DFT results

Task: estimate the HSE06 hybrid DFT result for B3PAsSb in P3m1, No. 156.
Answer: computed E_g (direct) 2.117 eV

Q: What does MACE-MPA-0 (machine-learned potential) give for NbZrSi2O8 in I-4m2?
A: The lowest zone-center optical phonon frequency (negative if imaginary) is 136.4 1/cm.

Task: estimate the HSE06@PBE result for ordered Sn0.25Ge0.75Se in Pm, No. 6 ((001) biaxial strain, ε_∥ = +1.5%, ε_⊥ = 0) (remark: doubtful: the step to a band edge, which was taken from another method's bands, may not hold here).
Answer: computed E_g (direct) 1.221 eV

Task: estimate the DFT (PBEsol) result for BiLa2Sb3 in Aem2, No. 39 (-1% (001) biaxial strain).
Answer: computed E_g 0.00 eV

Task: estimate the DFT (PBE) result for NbSrO3 in I4/mcm, No. 140 (5 GPa).
Answer: D_calc 5.857 g/cm^3, avg. NN distance r_NN 2.148 Å and minimum nearest-neighbour distance for Nb 2.020 Å

Task: estimate the DFT (PBEsol) result for GaLuO3 in P3m1, No. 156 (-3.6% (0001) biaxial strain) (remark: doubtful).
Answer: a-axis length 3.184 Å, length of lattice vector c 6.753 Å and avg. NN distance r_NN 1.938 Å

Task: estimate the vdW-DF result for ScYLa2O6 in P3m1, No. 156.
Answer: hole effective mass (harmonic mean over directions) 2.857 mₑ

Q: What does RPBE give for TiP in P63/mmc (remark: doubtful: the average over energy may be far from the value at the Fermi level itself, and can even change the other way)?
A: The density of states N(E) averaged over approximately E_F ± 0.2 eV is 0.404 states/eV per atom.

Task: estimate the PBE+U result for Rb3Mn2VO8 in P-3m1.
Answer: maximum spin magnetic moment on a single atom 2.990 μB

Task: estimate the DFT (PBEsol) result for Mn3TlAuO8 in Cm, No. 8.
Answer: D_calc 7.772 g/cm^3, avg. NN distance r_NN 1.921 Å, a-axis length 11.05 Å, unit-cell edge length b 5.774 Å, length of lattice vector c 4.930 Å and β (conventional cell) 109.4 degrees

Q: What does rVV10 give for a sheet of GeTe?
A: The hole effective mass (harmonic mean over directions) is 0.207 mₑ.

Q: What does SevenNet-0 (machine-learned potential) give for Sc2Cd3O6 in R3m, No. 160?
A: The elastic modulus C44 is 20.38 GPa.

Q: What does DFT-LDA give for AgFe in R-3m, No. 166 (+0.8% (10-10) biaxial strain)?
A: The density of states N(E) averaged over approximately E_F ± 0.2 eV is 0.998 states/eV per atom, the avg. Fermi velocity v_F is 3.646 10⁵ m/s, the DOS spin polarization near E_F is -68.35 % and the maximum spin magnetic moment on a single atom is 2.751 μB.

Q: What does DFT-LDA give for TaSi3C4 in P3m1, No. 156?
A: The cell volume per atom is 11.1 A^3/atom.

Q: What does rev-vdW-DF2 give for sudovikovite (PtSe2)?
A: The cell volume per atom is 20.6 A^3/atom.
As measured, it has a volume of 20.18 Å³/atom (diffraction).

Q: What does DFT (PBE) give for Ta2O5 in Pmmn, No. 59 (remark: doubtful: it includes the strain energy of another functional's geometry)?
A: The ΔE relative to I4/mmm is -110.9 meV/atom.

Q: What does DFT (PBEsol) give for a sheet of ordered In0.5Ga0.5Se (biaxial strain ε_∥ = +4%)?
A: The lowest zone-center optical phonon frequency (negative if imaginary) is 44.04 1/cm.

Task: estimate the WC result for a sheet of WSSe (-1.5% biaxial strain in its plane).
Answer: computed E_g 1.74 eV

Q: What does rev-vdW-DF2 give for Pb4Sb2S5Te2 in R-3m, No. 166?
A: The cell volume per atom is 27.8 A^3/atom.

Task: estimate the DFT-LDA result for Al2RuNi in P4/mmm, No. 123.
Answer: formation energy -0.70 eV per atom

Task: estimate the MACE-MPA-0+D3(BJ) (machine-learned potential) result for In7BP6As2 in Pm, No. 6 (remark: without LO-TO splitting).
Answer: maximum zone-center phonon frequency (no LO-TO splitting) 519 1/cm

Q: What does PET-OMAD-S+D3(BJ) (machine-learned potential) give for HfSSe in P3m1, No. 156 ((0001) biaxial strain, ε_∥ = +1%, ε_⊥ = 0)?
A: The energy difference ΔE with respect to the unstrained lattice is 2.023 meV/atom and the average in-plane normal stress (+ tensile, − compressive) is 1.490 GPa.

Task: estimate the r2SCAN meta-GGA result for SiGe in P-6m2.
Answer: bulk elastic modulus 85 GPa

Task: estimate the PBE+D3 result for ordered Mg0.5Zn0.5O in R-3m, No. 166 ((0001) biaxial strain, ε_∥ = +2.4%, ε_⊥ = 0).
Answer: energy difference ΔE with respect to the unstrained lattice 12.82 meV/atom and average in-plane normal stress (+ tensile, − compressive) 8.229 GPa

Task: estimate the HSE06@PBE result for AlBN2 in Amm2 (at 3 GPa).
Answer: computed E_g 4.47 eV

Task: estimate the DFT (PBE) result for B2AsSb in R3m, No. 160.
Answer: cell volume per atom 16.6 A^3/atom

Task: estimate the rSCAN result for TiSO5 in Pnma (+2% uniaxial strain along [010]).
Answer: energy difference ΔE with respect to the unstrained lattice 1.922 meV/atom and uniaxial normal stress (compression negative) 2.588 GPa

Task: estimate the DFT (PBE) result for Ag5PS4Cl2 in Amm2 (+1.6% biaxial strain in the (010) plane, other dimensions held).
Answer: m_e* 0.24 mₑ

Q: What does MACE-MPA-0 (machine-learned potential) give for CuIr2FeTi4 in R-3m, No. 166?
A: The G_VRH is 47.57 GPa, the Young's modulus E in the Hill approximation is 131.0 GPa, the elastic modulus C11 is 261.8 GPa, the elastic modulus C12 is 151.4 GPa, the elastic modulus C13 is 119.7 GPa and the elastic modulus C33 is 289.8 GPa.

Task: estimate the DFT (PBE) result for NbMo3Si3Ge in Pm (remark: doubtful: it includes the strain energy of another functional's geometry).
Answer: formation energy -0.23 eV per atom

Task: estimate the HSE03 result for Ba2Sc4ZrTiO12 in Pm.
Answer: computed E_g (direct) 3.893 eV

Task: estimate the MACE-MPA-0 (machine-learned potential) result for SrSi2 in P-3m1, No. 164.
Answer: cell volume per atom 23.3 A^3/atom
Experimentally, SrSi2 (P4332) has a volume of 23.04 Å³/atom (diffraction).